Calculated properties

We ran r²SCAN on CaNpF6 in P-6m2 and found that its formation energy is -4.00 eV atom⁻¹.

We ran GGA-PBE on K2NaInP2 in Ibam and found that its average volume per atom is 28.1 A^3/atom. Measurements on K2NaInP2 (Ibam) find a volume of 27.34 Å³/atom (diffraction).

We ran r2SCAN+rVV10 on Co2PoI5 in P1 and found that its average volume per atom is 30.6 A^3/atom.

When La2Lu2IrAu3 in Pmm2 (no spin) is calculated with r²SCAN, the formation energy is -0.90 eV atom⁻¹.

We ran r2SCAN+rVV10 on HfF4 in P4/nbm and found that its average volume per atom is 12.0 A^3/atom. When HfF4 (C2/c) is measured, the volume is 11.89 Å³/atom (diffraction).

We ran GGA-PBE on BaCrS2 in Cmcm and found that its net spin moment is 0.00 μB per atom.

When Ag2(HF2)F5 in C2 is calculated with r²SCAN, the average volume per atom is 13.5 A^3/atom.

When K4PdP2Cl2 in Ima2 is calculated with r2SCAN+rVV10, the average volume per atom is 28.9 A^3/atom.

We ran GGA-PBE on Lu4Pt7Al6 in Im-3m and found that its average volume per atom is 17.6 A^3/atom.

When RbCoO2 in P2_1/c is calculated with r2SCAN+U, the average volume per atom is 17.6 A^3/atom.

We ran r²SCAN on Ni3PtSi2 in P-62m (no spin) and found that its D_calc is 10.12 g/cc, its E_coh per atom is 5.40 eV atom⁻¹ and its total DOS at the Fermi energy is 0.20 per eV per atom.

When PtSnBr6 in R3 is calculated with HSE, the theoretical band gap is 1.56 eV.

When PbPtO4 in P2_1/m is calculated with HSE, the formation energy is -0.56 eV atom⁻¹.

When BaReO3Cl3 in Cc is calculated with r2SCAN+rVV10, the formation energy is -2.03 eV atom⁻¹.

We ran PBEsol+DMFT at 600 K, paramagnetic on BaCrCl4 in I4/mcm (double counting: following, kelvin: 600) and found that its Eg (DMFT, paramagnetic) is 2.7 eV, its largest screened local moment along one axis from paramagnetic DMFT is 4.0 μ_B and its largest instantaneous local magnetic moment along one axis from DMFT is 4.03 μ_B.

When TiO2 in Pmmn is calculated with GGA-PBE, the D_calc is 3.42 g/cc, the energy relative to competing phases is 55 meV/atom and the E_coh per atom is 6.84 eV atom⁻¹. In experiments on TiO2 (phase not stated), the density is 4.2 g/cm³ (300 K) and the cohesive energy is 1913 kJ/mol (atomisation enthalpy at 298 K).

When Mg4Co2SiO8 in I4/mmm is calculated with r2SCAN+U, the largest local moment is 2.56 μ_B, the spontaneous magnetization is 0.00 T and the energy change from FM to the most stable non-FM ordering is -84.3 meV per magnetic atom.

We ran GGA-PBE on CrTiO4 in P2/c and found that its average volume per atom is 10.0 A^3/atom.

When Cs2HfHgPo4 in I-42m is calculated with r2SCAN+rVV10, the shear elastic modulus is 10.9 GPa and the Young's modulus is 27.4 GPa.

We ran r2SCAN+U on CrSbO3 in Pnma and found that its D_calc is 6.46 g/cc and its energy relative to competing phases is 198 meV/atom.

We ran r2SCAN+rVV10 on yellow-phase RbSnI3 in Pnma and found that its average volume per atom is 41.3 A^3/atom. As measured, it has a volume of 41.84 Å³/atom (diffraction).

When Tl3AsO4 in P6_3 is calculated with GGA-PBE, the average volume per atom is 24.7 A^3/atom.

When Ag3O in P-31m is calculated with r²SCAN, the D_calc is 9.25 g/cc, the energy relative to competing phases is -17 meV/atom, the E_coh per atom is 2.99 eV atom⁻¹ and the total DOS at the Fermi energy is 0.14 per eV per atom.

When ordered Sr0.5Ca0.5F2 in P4/mmm (compare: mixture) is calculated with GGA-PBE, the PBE band gap is 6.81 eV.